DFT results

1. tetragonal Pt5GaP in P4/mmm, uniaxial ε_[110] = -4.5%, ε_⊥ = 0: rMS-RPBEl calculated band gap 0.0 eV
2. tetragonal Cu2HgSiSe4 in I-42m, -4.5% (001) biaxial strain, out-of-plane dimension fixed: PBEsol+D3(BJ) calculated band gap 0.5 eV
3. monoclinic Te4Sb3AsBr4 in Cm, at the lattice parameters of Te4Sb3AsI4: HSE06+D3(BJ) calculated band gap 1.2 eV
4. monoclinic RuPSe in P21/c, at 9 gigapascals: N12-SX calculated band gap 0.9 eV
5. ilmenite-type MnNiO3 in R-3: hybrid DFT (HSE06) calculated band gap 3.4 eV; vs experiment: MnNiO3 (rhombohedral, R-3): band gap 2.2 eV (nanostructure, UV-visible absorption)
6. tetragonal Ag2ZnSnTe4 in I-4, +2.25% (001) biaxial strain, out-of-plane dimension fixed: SOGGA calculated band gap 0.0 eV
7. monoclinic La2Ag2O5 in C2/m, at 2 gigapascals: hybrid DFT (HSE06) calculated band gap 0.0 eV
8. rhombohedral Ba3La4Se9 in R3: AM05 calculated band gap 2.0 eV
9. trigonal Cd6SSeTe4 in P3m1: MN15 calculated band gap 2.0 eV
10. tetragonal TiAuIn2 in P4/mmm, -1.2% [001] uniaxial strain: WC calculated band gap 0.0 eV
11. zincblende BeSe, +1.2% equibiaxial strain in (111): GW (G0W0@HSE06) calculated band gap 4.1 eV; vs experiment: unstrained BeSe (F-43m): band gap 4.2 eV
12. orthorhombic SrCaRh4Sn4 in Cmmm, +1.5% [001] uniaxial strain: HSE12s calculated band gap 0.0 eV